Computed values

formula  symmetry  system  method  remark  result  expt.
LiMgPdSn-type CoFeCrGe  -  -  DFT (LDA)  -  energy of formation -0.1 eV per atom  -
NaLi3PtO4  P1  Cm order with 54% unlike pairs  MACE-MPA-0 (machine-learned potential)  -  energy relative to the Cm order with 58% unlike pairs 52.95 meV/atom  -
LaNiO4  P-1  -  PET-OMat-S (machine-learned potential)  -  volume 13 Å³ per atom  -
Na4HgP2  R-3m  +1.5% uniaxial strain along [0001]  DFT-PBEsol  -  hole mass (harmonic mean over directions) 0.730 m_e; energy relative to the unstrained cell 0.947 meV/atom; uniaxial stress, positive in tension 0.906 GPa  -
intermetallic Ag5Li3  P4/mmm  -  DFT-r2SCAN  -  volume 18 Å³ per atom  -
TiIrCoCu  F-43m  -  MS-PBEl  -  net moment 0.2 μB per atom  -
fcc Cu  -  +3% strain along the [001] axis, no transverse cell relaxation  WC  -  calculated band gap 0.0 eV  unstrained Cu (Fm-3m): band gap 0 eV (a metal, no gap)
Ba4Bi2S (barium bismuth sulfide)  I4/mmm  pressure: 4.5 GPa  DFT-HSE06  -  calculated band gap 1.0 eV  -
ZnHfO3 (zinc hafnium oxide)  Amm2  -  DFT-HSE06  -  calculated smallest direct gap 4.488 eV  -
intermetallic Co2Pt4AuNi  P4mm  -  EAM (force field)  without LO-TO splitting  top optical phonon 241 cm⁻¹  -
In4HgTe3 (indium mercury telluride)  Pmmm  -  DFT (LDA)  doubtful: it includes the strain energy of another functional's geometry  energy relative to the P2/c order 19.83 meV/atom  -
intermetallic MgErIr4  F-43m  -  SCAN+rVV10  -  net moment 0.5 μB per atom  -
ordered CaAl1.5Ga2.5  P2  -  DFT (LDA)  doubtful: it includes the strain energy of another functional's geometry  energy relative to the C222 order 60.18 meV/atom  -
In3GaP2As2  Amm2  -  DFT-r2SCAN  -  volume 26 Å³ per atom  -
Zr4O2SbS  P-6m2  on the lattice of Zr4C2SbS  DFT-r2SCAN  -  density of states within about 0.2 eV of the Fermi level 0.580 states/eV per atom  -
Al2MoO6  P-31m  -  DFT-HSE06  -  energy of formation -2.5 eV per atom  -